cubic K3Bi / SevenNet-l3i5+D3(BJ) (machine-learned potential) / mean atomic volume 38.9 Å3/atom; vs experiment: K3Bi (P63/mmc): volume = 45.17 Å³/atom (diffraction)
TaZr2NbSi4 (Pmmm, No. 47) / DFT-PBEsol / mean atomic volume 16.4 Å3/atom
Cu3AsS4 (Pmn21) / DFT-r2SCAN / mean atomic volume 18.1 Å3/atom; vs experiment: volume = 18.37 Å³/atom (diffraction)
Pb3SnS4 (P4/mmm, No. 123), +0.8% equibiaxial strain in (110) / DFT (LDA) / mean atomic volume 24.4 Å3/atom
MnSe (P63mc) / DFT-PBE (remark: not the ground state) / mean atomic volume 26.2 Å3/atom; vs experiment: volume = 24.70 Å³/atom (diffraction)
ordered Sn0.1Si0.9 (Imm2, No. 44) / PET-OMAD-S (machine-learned potential) / mean atomic volume 21.2 Å3/atom
GeSb2Se2Te2 (Imm2, No. 44) / DFT-r2SCAN / mean atomic volume 30.2 Å3/atom
ScNbCo2Sn2 (R3m, No. 160) / PET-OMat-S (machine-learned potential) / mean atomic volume 18.6 Å3/atom